DFT results

MoWO6 in P21 | PBEsol | Voigt–Reuss–Hill shear modulus 52.23 GPa | Young's modulus (Voigt–Reuss–Hill average) 114.8 GPa
In8P3As5 in P2 | MACE-MPA-0+D3(BJ) (machine-learned potential) | Voigt–Reuss–Hill shear modulus 23.53 GPa | Young's modulus (Voigt–Reuss–Hill average) 62.88 GPa | νH 0.336 | empirically predicted hardness HV 3.553 GPa | longitudinal wave velocity of the polycrystalline aggregate 4.272 km s⁻¹ | polycrystalline shear wave velocity 2.123 km s⁻¹
Pt7Li in Fm-3m | GFN1-xTB (tight binding) | Voigt–Reuss–Hill shear modulus 24.81 GPa | Young's modulus (Voigt–Reuss–Hill average) 71.10 GPa | c11 212.7 GPa | c12 158.7 GPa | c44 23.46 GPa | νH 0.433
WTiGe2Si2 in Amm2 | PET-OMat-S (machine-learned potential) | Voigt–Reuss–Hill shear modulus 102.4 GPa | Young's modulus (Voigt–Reuss–Hill average) 249.8 GPa | νH 0.219 | longitudinal wave velocity of the polycrystalline aggregate 5.931 km s⁻¹ | polycrystalline shear wave velocity 3.557 km s⁻¹ | Debye temperature derived from elastic moduli 477.1 K
Sr2SiCO6 in R32 | SevenNet-l3i5+D3(BJ) (machine-learned potential) | Voigt–Reuss–Hill shear modulus 21.52 GPa | Young's modulus (Voigt–Reuss–Hill average) 57.58 GPa | c11 118.4 GPa | c12 55.19 GPa | c13 44.27 GPa | c33 56.73 GPa
Cd6ZnSTe6 in Cm | Stillinger-Weber (force field) | Voigt–Reuss–Hill shear modulus 21.84 GPa | Young's modulus (Voigt–Reuss–Hill average) 56.61 GPa
Pb2Zn2STe3 in Pm | PET-OMAD-S (machine-learned potential) | Voigt–Reuss–Hill shear modulus 16.83 GPa | Young's modulus (Voigt–Reuss–Hill average) 43.97 GPa | νH 0.306 | longitudinal wave velocity of the polycrystalline aggregate 2.966 km s⁻¹ | polycrystalline shear wave velocity 1.567 km s⁻¹ | Debye temperature derived from elastic moduli 169.6 K
Ca3CSe in Pm-3m | PBEsol (remark: doubtful) | Voigt–Reuss–Hill shear modulus 40.73 GPa | Young's modulus (Voigt–Reuss–Hill average) 96.18 GPa | c11 122.2 GPa | c12 14.20 GPa | c44 33.68 GPa | νH 0.181
ReNb3S8 in R3m | LDA | Voigt–Reuss–Hill shear modulus 44.11 GPa | Young's modulus (Voigt–Reuss–Hill average) 108.1 GPa | c11 216.5 GPa | c12 57.37 GPa | c13 14.84 GPa | c33 75.14 GPa
NbZr6N7 in R-3m | MACE-MPA-0 (machine-learned potential) | Voigt–Reuss–Hill shear modulus 117.9 GPa | Young's modulus (Voigt–Reuss–Hill average) 306.6 GPa | c11 403.6 GPa | c12 167.8 GPa | c13 195.2 GPa | c33 385.1 GPa
In2Ag2SeTe3 in Amm2 | PET-MAD-S 1.6 (machine-learned potential) | Voigt–Reuss–Hill shear modulus 9.28 GPa | Young's modulus (Voigt–Reuss–Hill average) 25.77 GPa | frequency of the highest optical mode at Γ in the computed cell 199.8 cm⁻¹ | relative energy vs. C2 ordering 64.69 meV atom⁻¹
Sn5Ga3 in R-3m | SevenNet-0 (machine-learned potential) (remark: doubtful: it relaxed to a cell whose proportions differ from the given one's by over 8%) | Voigt–Reuss–Hill shear modulus 3.87 GPa | Young's modulus (Voigt–Reuss–Hill average) 11.28 GPa | νH 0.458 | longitudinal wave velocity of the polycrystalline aggregate 2.745 km s⁻¹ | polycrystalline shear wave velocity 0.767 km s⁻¹ | Debye temperature derived from elastic moduli 88.69 K
In8NiCuMn2 in P422 | MACE-MPA-0 (machine-learned potential) | Voigt–Reuss–Hill shear modulus 24.99 GPa | Young's modulus (Voigt–Reuss–Hill average) 65.35 GPa | c11 89.03 GPa | c12 46.73 GPa | c13 41.43 GPa | c33 75.18 GPa
ZnHg4CdSe6 in Cm | PBEsol (remark: doubtful) | Voigt–Reuss–Hill shear modulus 14.91 GPa | Young's modulus (Voigt–Reuss–Hill average) 40.92 GPa | νH 0.372 | longitudinal wave velocity of the polycrystalline aggregate 3.164 km s⁻¹ | polycrystalline shear wave velocity 1.428 km s⁻¹ | Debye temperature derived from elastic moduli 158.8 K
Ni3CoSiGe3 in Pm | MACE-MPA-0 (machine-learned potential) | Voigt–Reuss–Hill shear modulus 64.49 GPa | Young's modulus (Voigt–Reuss–Hill average) 168.2 GPa | νH 0.304 | longitudinal wave velocity of the polycrystalline aggregate 5.490 km s⁻¹ | polycrystalline shear wave velocity 2.914 km s⁻¹ | Debye temperature derived from elastic moduli 410.8 K
face-centered cubic Co | SevenNet-l3i5 (machine-learned potential) | Voigt–Reuss–Hill shear modulus 63.02 GPa | Young's modulus (Voigt–Reuss–Hill average) 156.1 GPa | c11 131.9 GPa | c12 83.34 GPa | c44 116.8 GPa | νH 0.239; vs lab value: Young's modulus = 199.7 GPa (β (fcc), 298 K), C11 = 225 GPa (298 K), C12 = 160 GPa (298 K), C44 = 92 GPa (298 K), Poisson's ratio = 0.337 (β (fcc), 298 K); Co (hcp (A3), P63/mmc): shear modulus = 79.92 GPa
Al3In3Sc2N8 in Cmm2 | PET-OMAD-S (machine-learned potential) | Voigt–Reuss–Hill shear modulus 59.07 GPa | Young's modulus (Voigt–Reuss–Hill average) 157.3 GPa | νH 0.332 | longitudinal wave velocity of the polycrystalline aggregate 6.878 km s⁻¹ | polycrystalline shear wave velocity 3.453 km s⁻¹ | Debye temperature derived from elastic moduli 488.6 K
Ti2AlKO6 in Pmm2 | SevenNet-0 (machine-learned potential) (remark: doubtful: it relaxed to a cell whose proportions differ from the given one's by over 8%) | Voigt–Reuss–Hill shear modulus 25.35 GPa | Young's modulus (Voigt–Reuss–Hill average) 62.09 GPa | νH 0.225 | longitudinal wave velocity of the polycrystalline aggregate 4.958 km s⁻¹ | polycrystalline shear wave velocity 2.954 km s⁻¹ | Debye temperature derived from elastic moduli 397.1 K
L12 LaSn3 in Pm-3m | LDA | Voigt–Reuss–Hill shear modulus 34.72 GPa | Young's modulus (Voigt–Reuss–Hill average) 89.12 GPa | c11 100.8 GPa | c12 52.44 GPa | c44 44.28 GPa | νH 0.283; vs lab value: Young's modulus = 64 GPa (nanoindentation), C11 = 70.5 GPa (295 K, inelastic neutron scattering), C12 = 42 GPa (295 K, inelastic neutron scattering), C44 = 33.5 GPa (295 K, inelastic neutron scattering)
VTa2C3 in P-3m1 | PET-OMat-S (machine-learned potential) | Voigt–Reuss–Hill shear modulus 188.2 GPa | Young's modulus (Voigt–Reuss–Hill average) 466.2 GPa | c11 536.6 GPa | c12 174.8 GPa | c13 186.9 GPa | c33 508.9 GPa
VWC2 in Pmm2 | MACE-MPA-0 (machine-learned potential) | Voigt–Reuss–Hill shear modulus 187.5 GPa | Young's modulus (Voigt–Reuss–Hill average) 486.1 GPa
Cd4ZnTe5 in R3m | PET-MAD-S 1.6 (machine-learned potential) | Voigt–Reuss–Hill shear modulus 13.45 GPa | Young's modulus (Voigt–Reuss–Hill average) 36.21 GPa | c11 60.35 GPa | c12 29.15 GPa | c13 26.21 GPa | c33 69.89 GPa
Pd4PtCo4Fe3 in Pmm2 | SevenNet-0 (machine-learned potential) | Voigt–Reuss–Hill shear modulus 49.31 GPa | Young's modulus (Voigt–Reuss–Hill average) 132.1 GPa | νH 0.339 | longitudinal wave velocity of the polycrystalline aggregate 4.351 km s⁻¹ | polycrystalline shear wave velocity 2.146 km s⁻¹ | Debye temperature derived from elastic moduli 303.2 K
TaSiC2 in P63mc | MACE-MPA-0 (machine-learned potential) | Voigt–Reuss–Hill shear modulus 55.70 GPa | Young's modulus (Voigt–Reuss–Hill average) 150.0 GPa | c11 267.4 GPa | c12 115.4 GPa | c13 117.6 GPa | c33 234.7 GPa
InSc2YN4 in I-4m2 | PET-OMat-S (machine-learned potential) | Voigt–Reuss–Hill shear modulus 112.4 GPa | Young's modulus (Voigt–Reuss–Hill average) 275.2 GPa | c11 293.6 GPa | c12 96.58 GPa | c13 104.8 GPa | c33 298.2 GPa
Co4Ir2MoW in Amm2 | PET-OMat-S (machine-learned potential) | Voigt–Reuss–Hill shear modulus 140.9 GPa | Young's modulus (Voigt–Reuss–Hill average) 359.5 GPa | νH 0.276 | longitudinal wave velocity of the polycrystalline aggregate 5.579 km s⁻¹ | polycrystalline shear wave velocity 3.104 km s⁻¹ | Debye temperature derived from elastic moduli 440.2 K
Sn3Zr3N8 in R-3m | SevenNet-0 (machine-learned potential) | Voigt–Reuss–Hill shear modulus 66.92 GPa | Young's modulus (Voigt–Reuss–Hill average) 179.3 GPa | c11 274.7 GPa | c12 135.3 GPa | c13 141.0 GPa | c33 292.2 GPa
Sn4S5Te3 in Cm | PET-OMat-S (machine-learned potential) | Voigt–Reuss–Hill shear modulus 18.01 GPa | Young's modulus (Voigt–Reuss–Hill average) 45.64 GPa | νH 0.267 | longitudinal wave velocity of the polycrystalline aggregate 3.353 km s⁻¹ | polycrystalline shear wave velocity 1.891 km s⁻¹ | Debye temperature derived from elastic moduli 206.3 K
ZnMgSe2 in P3m1 | PET-MAD-S 1.6 (machine-learned potential) | Voigt–Reuss–Hill shear modulus 21.58 GPa | Young's modulus (Voigt–Reuss–Hill average) 56.98 GPa | c11 83.25 GPa | c12 38.99 GPa | c13 33.31 GPa | c33 97.33 GPa
Bi2O5 in Cmmm | MACE-MPA-0 (machine-learned potential) | Voigt–Reuss–Hill shear modulus 20.38 GPa | Young's modulus (Voigt–Reuss–Hill average) 56.17 GPa | νH 0.378 | longitudinal wave velocity of the polycrystalline aggregate 3.972 km s⁻¹ | polycrystalline shear wave velocity 1.758 km s⁻¹ | Debye temperature derived from elastic moduli 225.8 K
PNbS4 in I-4 | PBEsol (remark: doubtful) | Voigt–Reuss–Hill shear modulus 5.20 GPa | Young's modulus (Voigt–Reuss–Hill average) 13.73 GPa | c11 19.69 GPa | c12 3.80 GPa | c13 13.62 GPa | c33 26.26 GPa
B3 AgBr | PBE+D3(BJ) | Voigt–Reuss–Hill shear modulus 1.82 GPa | Young's modulus (Voigt–Reuss–Hill average) 5.35 GPa | c11 32.83 GPa | c12 31.50 GPa | c44 3.46 GPa; vs lab value: AgBr (Fm-3m): shear modulus = 8.8 GPa, Young's modulus = 24.7 GPa